{"formula": "SnSiO4", "sg": "P2, monoclinic", "case": "(001) biaxial strain, ε∥ = +2%, ε⊥ = 0", "xc": "DFT-PBEsol", "mean distance to the closest neighbouring atom [angstrom]": 1.717, "minimum distance from O to its nearest neighbors [angstrom]": 1.616, "longest center-to-vertex distance in the O coordination polyhedron [angstrom]": 1.941}
{"formula": "SiSn", "sg": "Fm-3m, cubic", "xc": "CHGNet 0.3.0 (machine-learned potential)", "bulk modulus [GPa]": 32}
{"formula": "La4O4SSe", "sg": "P2/m", "case": "+3.6% biaxial strain in the (001) plane", "xc": "DFT-PBEsol", "mh* (harmonic average over directions) [m₀]": 0.995, "energy relative to the unstrained structure [meV per atom]": 24.83, "mean biaxial stress (tension positive) [GPa]": 5.489}
{"formula": "Ti2S3Se", "case": "sheet, -2% uniaxial strain along a shortest lattice vector", "xc": "DFT (LDA)", "remark": "doubtful: the gap is so narrow that the bands may be crossed or inverted", "calculated smallest valence-to-conduction band gap at the same k-point [eV]": 0.042}
{"formula": "Mg5Cd3S8", "sg": "P222, orthorhombic", "xc": "hybrid DFT (HSE06)", "remark": "doubtful: it includes the strain energy of another functional's geometry", "E − E(P-4 ordering) [meV per atom]": 1.023}
{"formula": "CrMoO6", "sg": "P4212, tetragonal", "xc": "DFT (LDA)", "mass density [g/cm^3]": 4.086, "mean distance to the closest neighbouring atom [angstrom]": 1.726, "cell parameter a [angstrom]": 4.927, "length of lattice vector c [angstrom]": 8.169, "mean bond length between the Cr site and its 5 nearest neighbours [angstrom]": 1.738}
{"formula": "Ni2GeO4", "sg": "Fd-3m, cubic", "case": "ε_biax = -0.8% in the (001) plane", "xc": "rigid-ion Morse (force field)", "energy relative to the unstrained structure [meV per atom]": 1.163, "mean biaxial stress (tension positive) [GPa]": -2.329}
{"formula": "WMoS2Se2", "sg": "Cm, monoclinic", "case": "ε_biax = -1% in the (100) plane", "xc": "PBE0@PBE", "calculated smallest valence-to-conduction band gap at the same k-point [eV]": 2.290, "observed": "WMoS2Se2 (alloy, P63/mmc): optical gap = 1.74 eV (nanostructure, UV-Vis absorbance)"}
{"formula": "InAuS3", "sg": "C2/c, monoclinic", "case": "ε_biax = +1.2% in the (100) plane", "xc": "DFT-PBEsol", "me* [m₀]": 0.69}
{"formula": "Ta2O5", "sg": "Pmm2, orthorhombic", "case": "+1.5% [001]/[100] shear strain", "xc": "revPBE", "calculated E_gap [eV]": 2.15, "observed": "unstrained Ta2O5 (phase not stated): band gap = 4.2 eV (300 K)"}
{"formula": "Hg3Te2S", "sg": "I4/mmm, tetragonal", "case": "P = 3 GPa", "xc": "DFT-PBEsol", "calculated E_gap [eV]": 0.00}
{"formula": "SiGe", "sg": "P63/mmc, hexagonal", "xc": "DFT (LDA)", "remark": "doubtful", "N(E) within ~0.2 eV of EF [states/eV per atom]": 0.355}
{"formula": "Nb2VN3", "sg": "P-6m2, hexagonal", "case": "P = 4 GPa", "xc": "DFT (LDA)", "cell parameter a [angstrom]": 2.847, "length of lattice vector c [angstrom]": 8.266, "mass density [g/cm^3]": 7.979, "mean distance to the closest neighbouring atom [angstrom]": 2.128}
{"formula": "Nd2FeO4", "sg": "I4/mmm, tetragonal", "xc": "HSEsol", "calculated E_gap [eV]": 0.00}
{"formula": "NiZnSb", "sg": "F-43m", "case": "+0.5% uniaxial strain along [111]", "xc": "PET-MAD-S 1.6 (machine-learned potential)", "volume per atom [Å3/atom]": 17.0}
{"formula": "Al2Ga4P3As3", "sg": "P1, triclinic", "case": "uniaxial strain ε = -1% along [010]", "xc": "PET-MAD-S 1.6+D3(BJ) (machine-learned potential)", "energy relative to the unstrained structure [meV per atom]": 0.758, "uniaxial stress (+ tensile, − compressive) [GPa]": -1.153}
{"formula": "α-MgCl2", "sg": "R-3m, rhombohedral", "xc": "LDA+SOC", "me* [m₀]": 0.36}
{"formula": "Ga2Al2Sb3As", "sg": "R3m, rhombohedral", "case": "ε_biax = +1% in the (11-20) plane", "xc": "DFT-PBE", "energy relative to the unstrained structure [meV per atom]": 1.805, "mean biaxial stress (tension positive) [GPa]": 1.029}
{"formula": "edgarbaileyite (Hg6Si2O7)", "case": "+1% strain along [010], no Poisson relaxation", "xc": "DFT-PBE", "me* [m₀]": 0.48}
{"formula": "HfZrTi2Si4", "sg": "Pmmm, orthorhombic", "xc": "PBE+rVV10L", "remark": "doubtful: it includes the strain energy of another functional's geometry", "E_form [eV/atom]": -0.51}
{"formula": "HfZr3O8", "sg": "I-42m, tetragonal", "case": "P = 3 GPa", "xc": "SevenNet-l3i5+D3(BJ) (machine-learned potential)", "minimum optical phonon frequency ω_min at the Γ point (imaginary modes negative) [1/cm]": 78.36}
{"formula": "EuH2", "sg": "P42/mnm, tetragonal", "xc": "DFT (r2SCAN)", "remark": "doubtful: it includes the strain energy of another functional's geometry", "E_form [eV/atom]": -0.48}
{"formula": "CdBr2", "case": "sheet", "xc": "rSCAN", "me* [m₀]": 0.38}
{"formula": "CoSe", "sg": "P63/mmc, hexagonal", "xc": "DFT-PBEsol", "remark": "without LO-TO splitting", "highest optical phonon frequency at Γ [1/cm]": 255}